Calculated properties

Compound	Space group	System	Theory	Remark	Calculated minimum direct band gap [eV]	measured
Sr3SSe2	P-3m1, #164	external pressure of 0.5 GPa	M05	-	4.892	-
Al2NP	P3m1, #156	-	HSE06	-	0.350	-
BaPtSeO6	P312, #149	-	DD-r2SCANH	-	4.699	-
BeO	P63/m, #176	-	B1WC	-	8.126	BeO (wurtzite, P63mc): band gap 10.6 eV
Sc2AlN3	Immm, #71	uniaxially strained by +1.2% along [010]	r2SCAN	-	2.076	-
ScGa2AlN4	P3m1, #156	(0001) in-plane biaxial strain of -3%	HSE06	-	3.865	-
BeHgGeS4	I-4	on the lattice of BeHgGeSe4	HISS	-	2.785	-
Mg3BeS2Se2	R3m	-	evGW0@r2SCAN	-	4.443	-
FrK2I2Br	Cm	on the lattice of FrRb2I2Br	r2SCAN0	-	5.454	-
Y2O2Te	I4/mmm, #139	external pressure of 5 GPa	TASK	-	3.619	-
InN	F-43m, #216	+2.4% strain along the [111] axis, no transverse cell relaxation	PBEsol0	-	0.891	unstrained InN (zincblende, F-43m): band gap 0.61 eV (direct)
Zn6SeSTe4	I222, #23	-	HSE06	-	1.291	-
RuIn3	P42/mnm	+1.2% shear strain between [001] and [110]	PBEsol	-	0.596	-
In3Al2As3Sb2	R3m, #160	(10-10) in-plane biaxial strain of -1.5%	HSE12s+SOC	doubtful: the gap is so narrow that the bands may be crossed or inverted	0.066	-
BaSrCa2Sb2O	I4mm	-	RS-DDH	-	1.339	-
3R-WS2	-	+1.5% shear deformation between [1-100] and [11-20]	DD-PBE0	-	2.281	unstrained WS2 (3R, R3m): smallest direct gap 2.06 eV (77 K, A exciton transition energy, exciton binding not added)